CeFe2GeC in Cmcm; r2SCAN meta-GGA; average volume per atom 14.9 Å3/atom
Mo$_{3}$TiN$_{4}$ in #221; r2SCAN meta-GGA; average volume per atom 10.1 Å3/atom
CuCoY in #74; r2SCAN meta-GGA; average volume per atom 16.1 Å3/atom
Ga$_{9}$Co$_{3}$Gd$_{2}$ in #63; r2SCAN meta-GGA; average volume per atom 15.6 Å3/atom
Zn$_{2}$HgMgS$_{4}$ in #121; r2SCAN meta-GGA; average volume per atom 21.8 Å3/atom
ZrCa$_{2}$F$_{8}$ in #121; r2SCAN meta-GGA; average volume per atom 13.8 Å3/atom
ZrGeTe$_{4}$ in #36; r²SCAN+D4; average volume per atom 30.4 Å3/atom; vs expt.: volume 29.04 Å³/atom (150 K, diffraction)
ZnCu$_{2}$SiSeS$_{3}$ in #1; r²SCAN+rVV10; average volume per atom 18.4 Å3/atom
Cd$_{3}$PdSr$_{2}$ in #8; r2SCAN meta-GGA; average volume per atom 27.0 Å3/atom
TiNaKO$_{3}$ in #15; r²SCAN+rVV10; average volume per atom 14.0 Å3/atom
Ag$_{2}$Ba$_{2}$Se$_{3}$ in #12; r²SCAN+rVV10; average volume per atom 28.0 Å3/atom
AlNiTa$_{4}$ in #124; r2SCAN meta-GGA; average volume per atom 16.4 Å3/atom
SiSe$_{2}$O$_{8}$ in #15; r²SCAN+rVV10; average volume per atom 12.9 Å3/atom
Y4TeS5 in C2/m; r2SCAN meta-GGA; average volume per atom 27.7 Å3/atom
SbCl3F2 in I-4; r²SCAN+D4; average volume per atom 24.4 Å3/atom; vs expt.: volume 25.94 Å³/atom (diffraction)
In$_{4}$Ac in #74; r²SCAN+rVV10; average volume per atom 27.9 Å3/atom
AgCl2 in P-1; r²SCAN+rVV10; average volume per atom 23.6 Å3/atom
La5Pt2O12 in C2/m; r2SCAN meta-GGA; average volume per atom 15.5 Å3/atom
hexagonal perovskite MgBa$_{3}$Sb$_{2}$O$_{9}$; r²SCANh; average volume per atom 14.2 Å3/atom; vs expt.: volume 14.21 Å³/atom (diffraction)
Ir$_{4}$Ca$_{3}$Ge$_{4}$ in #217; r2SCAN meta-GGA; average volume per atom 19.8 Å3/atom
B1 MgO; r²SCAN+U+rVV10; average volume per atom 9.2 Å3/atom; vs expt.: volume 9.31 Å³/atom (296 K, diffraction)
Al$_{2}$CS in #166; r2SCAN meta-GGA; average volume per atom 15.9 Å3/atom
InZr$_{3}$ in #194; r2SCAN meta-GGA; average volume per atom 22.4 Å3/atom; vs expt.: InZr3 (Pm-3m): volume 22.18 Å³/atom (diffraction)
Sn$_{3}$In$_{2}$Pr$_{3}$ in #63; r2SCAN meta-GGA; average volume per atom 28.2 Å3/atom
Dy3SbO3 in C2/m; r²SCAN0; average volume per atom 18.2 Å3/atom
Cd$_{5}$Tl$_{2}$Se$_{8}$ in #119; r²SCAN+rVV10; average volume per atom 28.9 Å3/atom
Ti3Cu4Al2 in P-3m1; r2SCAN meta-GGA; average volume per atom 13.9 Å3/atom
La2Rh4Zn3 in R-3m; r2SCAN meta-GGA; average volume per atom 18.1 Å3/atom
Hg$_{2}$CuBS$_{4}$ in #82; r²SCANh; average volume per atom 19.1 Å3/atom
B2 AlIr; r2SCAN meta-GGA; average volume per atom 13.4 Å3/atom
Sc4GeS3 in R-3m; r2SCAN meta-GGA; average volume per atom 18.6 Å3/atom
Fe$_{6}$ScGe$_{4}$ in #166; r2SCAN meta-GGA; average volume per atom 13.6 Å3/atom